DFT results

Task: estimate the DFT (PBEsol) result for vacancy-ordered double perovskite PdRb2Br6 [Fm-3m].
Answer: mean atomic volume 30 Å3/atom
In experiments on it, the volume is 27.94 Å³/atom (diffraction).

Q: What does GAM give for Al2Zn2MgBa [P-3m1]?
A: The mean atomic volume is 23 Å3/atom.